Computed values

When Y3CuZn2 (P4/mmm) is calculated with DFT (PBEsol), the volume is 21.2 Å³/atom.
When the rubidium magnesium antimonide RbMg4Sb3 (P4/mmm, no. 123) (under 2 GPa) is calculated with HSE06 hybrid DFT, the computed band gap is 1.14 eV.
When Ta4Nb2C3 (P3m1) is calculated with DFT (PBEsol), the volume is 13.7 Å³/atom.
We ran PET-MAD-S 1.6 (machine-learned potential) on lonsdaleite silicon and found that its volume is 20.2 Å³/atom. Experimentally, Si (Fd-3m) has a volume of 20.02 Å³/atom (298 K, diffraction).
When Al2As2N3P (Pmm2, no. 25) is calculated with HSE06 hybrid DFT, the density of states within about 0.2 eV of the Fermi level is 0.017 states/eV per atom.
When the ytterbium silver ruthenium silicide YbAgRuSi2 (F222, no. 22) is calculated with HSE06 hybrid DFT, the computed band gap is 0.00 eV.
When the actinium aluminum telluride AcAlTe2 (P2_1/m, no. 11) is calculated with PET-OMat-S (machine-learned potential), the formation energy is -1.01 eV/atom.
When BeOsSi (I4mm) is calculated with LAK, the hole mass (harmonic mean over directions) is 0.300 m_e.
We ran HISS on MgHfPt4Zn2 (P4/mmm) and found that its computed band gap is 0.00 eV.
We ran vdW-DF2 on L12 Pd3Sn (Pm-3m, no. 221) (biaxial ε_∥ = +3.6%, (001) plane) and found that its volume is 18.8 Å³/atom. As measured, unstrained Pd3Sn (Pm-3m) has a volume of 15.61 Å³/atom (diffraction).
When the zinc yttrium fluoride ZnY2F8 (C2/m, no. 12) is calculated with B3LYP, the computed band gap is 8.57 eV.
When AsNSr6 (C2/m, no. 12) is calculated with HSE06 hybrid DFT, the lowest optical phonon at the zone centre (negative if imaginary) is 53.31 cm⁻¹.